crystal	symmetry	system	theory	volume [Å³ per atom]	observed
Al₄Ga₂PNAs₄	C222	-	GFN1-xTB (tight binding)	20.2	-
Ta₃WC₄	C2/c	-	PET-MAD-S 1.6 (machine-learned potential)	10.9	-
Mg₃ZnO₄	Cmmm	-	rigid-ion Morse (force field)	9.4	-
fluorite-type PtGa₂	-	-	LAK	18.0	volume 17.21 Å³/atom (diffraction)
BAl₂P₂As	Imm2	-	PET-OMAD-S (machine-learned potential)	17.9	-
AgIn₄	I4/mmm	-	r2SCAN meta-GGA	23.9	-
Cu₂In₃	C2/m	-	r2SCAN meta-GGA	19.4	-
SnSi₄Ge₅	R3m	-	MACE-MPA-0 (machine-learned potential)	23.1	-
Na₃TaSb₂O₉	P-3m1	-	DFT (PBE)	12.8	-
Rb₂AgI₃	P-3m1	-	r2SCAN meta-GGA	41.5	Rb2AgI3 (Pnma): volume 41.90 Å³/atom (diffraction)
Co₂Ni₂GeSi₃	Pm	biaxial ε_∥ = +3%, (001) plane	SevenNet-0 (machine-learned potential)	12.5	-
AsNbO₄	Pna2₁	[001] axis strained uniaxially by +1.6%	MACE-MPA-0 (machine-learned potential)	14.5	-
PbZrO₃	Pnma	-	SevenNet-0 (machine-learned potential)	14.6	PbZrO3 (Pbam): volume 14.27 Å³/atom (100 K, diffraction)
In₂PAs	P3m1	ordered P3m1 structure with 50% unlike-atom pairs	GFN1-xTB (tight binding)	27.2	-
Ba3Ti2SnO9	Cmm2	-1.2% uniaxial strain along [010]	r2SCAN meta-GGA	13.3	-
GaAlO₃	R32	ordered R32 structure with 75% unlike-atom pairs	DFT (PBEsol)	9.1	-
GeO	Fm-3m	-	MACE-MPA-0 (machine-learned potential)	13.7	-
RhCo₂	C2/m	[010] axis strained uniaxially by -3%	PET-OMat-S (machine-learned potential)	11.7	-
GeSi₄C₅	I-4m2	[110] axis strained uniaxially by -2.4%	r2SCAN+D3(BJ)	10.4	-
Zr₂NbO₆	Immm	-	DFT (PBEsol)	10.6	-
Ru6BSi2	P-62m	-	DFT (PBE)	12.6	-
TiN	P6₃/mmc	-	DFT-LDA	9.4	TiN (Fm-3m): volume 9.51 Å³/atom (diffraction)
cubic MoC	Fm-3m	at 10 GPa	DFT (PBE)	10.1	-
hexagonal BN	-	biaxial ε_∥ = -4.5%, (0001) plane	DFT-LDA	7.9	unstrained BN (P63/mmc): volume 9.04 Å³/atom (diffraction)